{"compound": "monoclinic FePt4Ni2Pd", "space_group": "Pm, #6", "method": "SevenNet-0 (machine-learned potential)", "formation energy from the elements [eV/atom]": -0.07}
{"compound": "orthorhombic Sr2PdLiAs2", "space_group": "Pmma, #51", "method": "SCAN+rVV10", "remark": "doubtful: it includes the strain energy of another functional's geometry", "formation energy from the elements [eV/atom]": -1.08}
{"compound": "tetragonal CeOF", "space_group": "P4/nmm, #129", "method": "vdW-DF2", "atomic volume [Å³ per atom]": 14.5}
{"compound": "trigonal Ni2Pd4Cu3Al3", "space_group": "P3m1, #156", "method": "revTPSS", "remark": "doubtful: it includes the strain energy of another functional's geometry", "formation energy from the elements [eV/atom]": -0.42}
{"compound": "wurtz-stannite AgCd2GaS4", "system": "-1.2% uniaxial strain along [001]", "method": "GGA-PBEsol", "atomic volume [Å³ per atom]": 22.8, "experiment": "unstrained AgCd2GaS4 (Pmn21): volume 23.30 Å³/atom (293 K, diffraction)"}
{"compound": "tetragonal ordered BaMgAl0.25Ga0.75", "space_group": "I4mm, #107", "system": "+1.5% uniaxial strain along [110]", "method": "r²SCAN", "unit-cell parameter a [Å]": 6.907, "c lattice constant [Å]": 15.66, "density [g/cm3]": 3.924, "average distance from each atom to its closest neighbor [Å]": 3.106, "minimum first-shell distance around Mg [Å]": 2.848, "longest Mg bond length in the first coordination shell [Å]": 2.926}
{"compound": "CaMnSb2", "space_group": "P4/nmm", "method": "WC", "maximum spin magnetic moment on a single atom [μ_B]": 3.591}
{"compound": "LaAg7O12", "space_group": "Im-3", "method": "MACE-MPA-0 (machine-learned potential)", "bulk modulus K [GPa]": 127}
{"compound": "hexagonal LaNiSb", "space_group": "P63/mmc, #194", "system": "+2.4% biaxial strain in the (10-10) plane", "method": "PBEsol+DMFT", "largest screened d-shell local moment in the paramagnetic phase [μ_B]": 0.052, "highest instantaneous on-site magnetic moment of the d electrons [μ_B]": 0.966, "m*/m_band": 1.158}
{"compound": "tetragonal Cs2WBr4I2", "space_group": "I4/mmm, #139", "method": "GGA-PBEsol", "atomic volume [Å³ per atom]": 35.0}
{"compound": "hexagonal YZn2Al", "space_group": "P63/mmc, #194", "method": "HSE06", "density of states within about 0.2 eV of the Fermi energy [states/eV per atom]": 0.175, "isotropic shear modulus μ (Hill approximation) [GPa]": 46.86, "E_VRH [GPa]": 116.0, "C11 [GPa]": 141.6, "C12 [GPa]": 57.86, "C13 [GPa]": 44.59}
{"compound": "trigonal ScSiIO6", "space_group": "P312, #149", "method": "mBJ", "mh* (harmonic average over directions) [m₀]": 0.748, "median energy of optical transitions [eV]": 5.523}
{"compound": "cubic NbAs2", "space_group": "Pa-3, #205", "method": "MACE-MPA-0 (machine-learned potential)", "remark": "doubtful: the cell is unstable against strain in DFT", "bulk modulus K [GPa]": 90}
{"compound": "orthorhombic SrCd6ZnAg3", "space_group": "Amm2, #38", "system": "at 6 GPa", "method": "HSEsol+SOC", "calculated Eg [eV]": 0.00}
{"compound": "hexagonal NbWMo2Co12", "space_group": "P-6m2, #187", "method": "SCAN+rVV10", "magnetic moment [μB/atom]": 0.35}
{"compound": "tetragonal Nb5Te2", "space_group": "I4/mmm, #139", "method": "rev-vdW-DF2", "atomic volume [Å³ per atom]": 20.9}